First-principles data

At the r2SCAN level, Cd₅ZnSe₅Te (Pmm2, orthorhombic) shows a cell parameter a of 4.321 Å, a b of 4.341 Å, a unit-cell edge length c of 18.44 Å, a density of 5.520 g/cc and an average nearest-neighbor distance of 2.632 Å.
According to HSE06, K₄CdCl₆ (potassium hexachlorocadmate) (R3̄c, rhombohedral) ((0001) in-plane biaxial strain of +1.5%) has a cell parameter a of 12.43 Å, a unit-cell edge length c of 14.91 Å, a density of 2.405 g/cc, an average nearest-neighbor distance of 2.865 Å, a shortest center-to-vertex distance in the Cd coordination polyhedron of 2.661 Å and a largest Cd–ligand distance in the first coordination shell of 2.661 Å. When unstrained K4CdCl6 (R-3c) is measured, a = 12.092, c = 14.809 Å (diffraction) and the density is 2.655 g/cm³ (single crystal, 293 K, flotation).
At the r2SCAN level, BaSrTl2I6 (R3) (+4.5% uniaxial strain along [0001]) shows a cell parameter a of 8.598 Å, a unit-cell edge length c of 23.77 Å, a density of 4.566 g/cc, an average nearest-neighbor distance of 3.362 Å, a shortest center-to-vertex distance in the Tl coordination polyhedron of 3.501 Å and a largest Tl–ligand distance in the first coordination shell of 3.555 Å.
At the HSE06+D3 level, HCl (Pnma) (at 6 GPa) shows a cell parameter a of 4.764 Å, a b of 5.182 Å, a unit-cell edge length c of 4.472 Å, a density of 2.193 g/cc and a relative volume variation of -33.44 %. Experiment gives HCl (cubic, Fm-3m) at ambient pressure a density of 1.469 g/cm³ (107 K).
At the r2SCAN level, TaAlSi (P2₁/m, monoclinic) shows a cell parameter a of 8.676 Å, a b of 3.638 Å, a unit-cell edge length c of 11.69 Å, a density of 8.499 g/cc, an average nearest-neighbor distance of 2.591 Å and a ∠(a, c) of the conventional cell of 90.33 deg.
At the r2SCAN level, Ta₄Nb₃W (P4/mmm, tetragonal) shows a cell parameter a of 3.280 Å, a unit-cell edge length c of 13.19 Å, a density of 13.89 g/cc, an average nearest-neighbor distance of 2.832 Å, a shortest center-to-vertex distance in the W coordination polyhedron of 2.804 Å and a largest W–ligand distance in the first coordination shell of 2.804 Å.
At the r2SCAN level, TiVRh (P2/c, monoclinic) shows a cell parameter a of 6.054 Å, a b of 6.194 Å, a unit-cell edge length c of 9.681 Å, a density of 7.775 g/cc, an average nearest-neighbor distance of 2.540 Å and a ∠(a, c) of the conventional cell of 108.3 deg.
According to PBEsol, La₂Fe₁₇ (R3̄m, rhombohedral) ((0001) in-plane biaxial strain of -2%) has a cell parameter a of 8.189 Å, a unit-cell edge length c of 12.45 Å, a density of 8.458 g/cc, an average nearest-neighbor distance of 2.418 Å, a shortest center-to-vertex distance in the Fe coordination polyhedron of 2.325 Å and a largest Fe–ligand distance in the first coordination shell of 2.646 Å.